Calculated properties

Crystal  Symmetry  Case  observed  Functional  Remark  Result
AlB2-type manganese diboride  P6/mmm  +2.25% [0001]/[11-20] shear strain  unstrained MnB2 (P6/mmm): ordered moment = 2.6 μB (for Mn, 77 K)  OFR2  -  mean density of states in a window of roughly ±0.4 eV centred on EF 0.208 states/eV per atom; largest local magnetic moment (spin contribution) 2.510 μB; energy relative to the unstrained structure 1.564 meV atom⁻¹; shearing stress 2.891 GPa
tetragonal VLi2KO4  I-42m  -  -  r2SCAN0  -  calculated energy band gap 6.73 eV
cubic Cu3SbS4  P-43m  constrained to the Cu3AsS4 lattice  Cu3SbS4 (I-42m): highest zone-centre phonon = 340 cm⁻¹ (nanostructure, micro-Raman)  HSE06 hybrid DFT  without LO-TO splitting  top zone-centre optical mode 361 1/cm
orthorhombic CuPSe  Pnma  -  -  rSCAN  -  mean density of states in a window of roughly ±0.4 eV centred on EF 0.185 states/eV per atom
monoclinic Ni6Co2FeMn  Pm  -  -  r2SCAN meta-GGA  -  net magnetic moment μ 1.42 Bohr magnetons per atom
tetragonal GaInB2N4  I-42m  (110) biaxial strain, ε = -0.8%  -  r2SCAN meta-GGA  -  lowest zone-center optical phonon frequency (negative if imaginary) 212.2 1/cm; directionally averaged lattice thermal conductivity κL at 300 K 31.26 W/m-K; lattice contribution to the thermal conductivity normal to the c axis at 300 K 30.95 W/m-K; lattice thermal conductivity in the c direction at 300 K 31.88 W/m-K; κl,avg (300 K, no isotope scattering) 31.70 W/m-K
hexagonal Pd5Co  P-62m  +2.25% biaxial (10-10) strain at constant perpendicular cell length  -  HSE06 hybrid DFT  doubtful: the cells may be in different spin or electronic states, so their differences needn't come from the stated change  mean density of states in a window of roughly ±0.2 eV centred on EF 0.539 states/eV per atom; DOS spin polarization near EF -59.30 %; largest local magnetic moment (spin contribution) 2.698 μB; energy relative to the unstrained structure -53.06 meV atom⁻¹; half-trace of the in-plane stress tensor (compression negative) 5.846 GPa
ramsdellite titanium(IV) oxide  -  pressurized to 10 GPa  -  HSE06 hybrid DFT  -  largest Ti–ligand distance in the first coordination shell 2.064 Å; (V − V0)/V0 -9.249 %